First-principles data

## Y2CdS4 thiospinel
DFT (LDA) results
theoretical smallest direct gap: 0.901 eV

## yttrium fluoride YF3 (Pm-3m), initial space group: Pm-3m
hybrid DFT (HSE06) results
theoretical smallest direct gap: 9.704 eV

## sodium barium bismuth oxide NaBa4Bi3O (I4/mcm), ε_[001] = +3%, uniaxial
DFT (LDA) results
theoretical smallest direct gap: 0.537 eV

## rubidium potassium lanthanum telluride RbKLa2Te4 (C2/m)
HSEsol results
theoretical smallest direct gap: 2.372 eV

## WMoS2Se2 (R3m), at 3 GPa
DFT (LDA) results
theoretical smallest direct gap: 1.591 eV
observed: WMoS2Se2 (alloy, P63/mmc): optical gap 1.74 eV (nanostructure, UV-Vis absorbance)

## barium calcium zirconium oxide BaCaZr2O6 (I-42m), lattice parameters set to BaCaTi2O6 values
DFT (r2SCAN) results
theoretical smallest direct gap: 4.699 eV

## strontium zirconium oxide SrZrO3 (Pm-3m), lattice parameters set to SrTiO3 values
r2SCAN0 results
theoretical smallest direct gap: 6.464 eV

## rock salt NaF (Fm-3m)
GW (G0W0@PBE) results
theoretical smallest direct gap: 10.34 eV
observed: band gap 11.5 eV

## tin zirconium selenide Sn3ZrSe8 (P-3m1)
DFT (LDA) results
theoretical smallest direct gap: 0.641 eV

## magnesium cadmium zinc oxide MgCd2Zn3O6 (Cm), biaxial ε_∥ = +3.6%, (100) plane
DFT (LDA) results
theoretical smallest direct gap: 0.370 eV

## wurtzite MgS, input geometry: Cmc2_1, No. 36
GW (G0W0@PBE) results
theoretical smallest direct gap: 5.129 eV

## yttrium scandium fluoride YSc2F9 (Cmmm)
HSE03 results
theoretical smallest direct gap: 8.700 eV

## KBiO2 (R-3m), at 7.5 GPa
HSE06@PBE results
theoretical smallest direct gap: 2.852 eV

## magnesium cadmium telluride MgCd3Te4 (Cm)
HSE06@PBE results
theoretical smallest direct gap: 1.880 eV

## AgAl5Se8 (F-43m), -3% biaxial strain in the (001) plane
DFT-PBE results
theoretical smallest direct gap: 0.887 eV

## S (P3121)
hybrid DFT (HSE06) results
theoretical smallest direct gap: 3.600 eV

## TiSiC2 (P63mc)
HSE03 results
theoretical smallest direct gap: 1.508 eV

## ScGe2SbTe5 (P3m1)
hybrid DFT (HSE06) results
theoretical smallest direct gap: 0.692 eV

## Ga2SbAs (P-4m2), +2.25% shear strain between [100] and [001]
HSE06@PBE results
theoretical smallest direct gap: 0.813 eV
observed: unstrained GaAs0.5Sb0.5 (alloy, F-43m): band gap 0.81 eV

## Ca2TiZrO6 (P4/mmm), at 8 GPa
DFT-PBEsol results
theoretical smallest direct gap: 2.572 eV

## LaOBiS2, sheet, +3% biaxial strain in its plane
HSE06@PBE results
theoretical smallest direct gap: 1.413 eV

## 2H-MoTe2 (P63/mmc), +0.75% biaxial strain in the (0001) plane
HSE06@PBE results
theoretical smallest direct gap: 1.410 eV
observed: MoTe2 (P63/mmc): smallest direct gap 1.06 eV (roughly, as the A exciton's energy, at an unstated temperature, by spectroscopic ellipsometry, on exfoliated multilayer flakes)

## Al6P2NAs3 (P31m), lattice parameters set to Ga6P2NAs3 values
HSE06+D3(BJ) results
theoretical smallest direct gap: 1.355 eV

## yttrium gallium nitride YGaN2 (P-4m2)
HSE06@PBE results
theoretical smallest direct gap: 2.971 eV

## 3C-SiC, biaxial ε_∥ = +1.5%, (110) plane
DFT-PBE results
theoretical smallest direct gap: 4.322 eV
observed: unstrained SiC (cubic, F-43m): smallest direct gap 6.0 eV (300 K)

## Sr2ZrTiO6 (Pmm2), on the lattice of Ba2ZrTiO6
hybrid DFT (HSE06) results
theoretical smallest direct gap: 4.292 eV

## cadmium zinc sulfide CdZnS2 (R3m)
DFT (r2SCAN) results
theoretical smallest direct gap: 1.859 eV

## magnesite (MgCO3), ε_[11-20] = +3.6%, uniaxial
GW (G0W0@PBE) results
theoretical smallest direct gap: 8.726 eV

## In3AlO6 (R3)
HSE06@PBE results
theoretical smallest direct gap: 3.413 eV

## cubic Sr2CaWO6
HSE06@PBE results
theoretical smallest direct gap: 4.721 eV
observed: Sr2CaWO6 (P21/c): optical gap 3.6 eV (at room temperature, from the onset of optical absorption)

## MgCdZn2O4 (P3m1), at 16 GPa
HSE06@PBE results
theoretical smallest direct gap: 2.126 eV

## gallium aluminum nitride GaAlN2 (P3m1), ε_[1-100] = -0.5%, uniaxial
HSE06@PBE results
theoretical smallest direct gap: 4.209 eV